According to HSE06, InAl3Sb4 in P3m1 (+3% biaxial strain in the (11-20) plane) has a minimum optical phonon frequency ω_min at the Γ point (imaginary modes negative) of 37.13 cm-1.

At the PBEsol+SOC level, Ti3IrCo2 in P4/mmm shows a DOS within ~0.2 eV of E_F of 1.123 states/eV per atom, a largest local spin magnetic moment μ_spin of 0.650 Bohr magnetons and a magnitude of the largest atomic orbital magnetic moment of 0.027 Bohr magnetons.

At the r2SCAN level, Ba2Ni2In in R-3m shows a volume per atom of 33.4 A^3/atom.

In experiments on Ar (Fm-3m) at ambient pressure, the band gap is 14.2 eV (exciton series limit in absorption and reflection). At the HSE06+D3 level, hcp Ar in P63/mmc (at 2 GPa) shows a calculated smallest direct gap of 10.60 eV.

At the r2SCAN level, Ti3Si4C7 in R3m ((10-10) biaxial strain, ε = -2%) shows a minimum optical phonon frequency ω_min at the Γ point (imaginary modes negative) of 36.33 cm-1, an orientationally averaged electronic relative permittivity ε_r,∞ of 11.06 and a directionally averaged long-wavelength refractive index of 3.326.

At the r2SCAN level, stannite CCdTS in I-42m (external pressure of 6 GPa) shows a volume per atom of 19.8 A^3/atom.

According to HSE06, Li2Ge in Cmcm has a bulk modulus B_0 of 38 GPa.

According to HSE06, Sc4TiVNi6 in C2/m (external pressure of 15 GPa) has a calculated band-gap energy of 0.00 eV.

According to PET-OMat-S (machine-learned potential), Lu2Rh2Sb in Immm has an E_f of -0.89 eV/atom.

At the PBEsol level, Ag2HfWO6 in R-3 (in the Na2HfWO6 lattice) shows a calculated smallest direct gap of 1.576 eV.

At the rVV10 level, Sn2Pt2S3Se5 in Pm shows an E_f of -0.40 eV/atom.

At the HISS level, ordered Sn0.6Si0.4 in R3m shows an orientationally averaged effective hole mass (harmonic average) of 0.143 m₀.